Calculated properties

Measurements on Mg3La (Fm-3m) find a volume of 26.16 Å³/atom (diffraction).
Task: estimate the r2SCAN result for Mg3La (Pm-3m, no. 221).
Answer: average volume per atom 28 Å³ per atom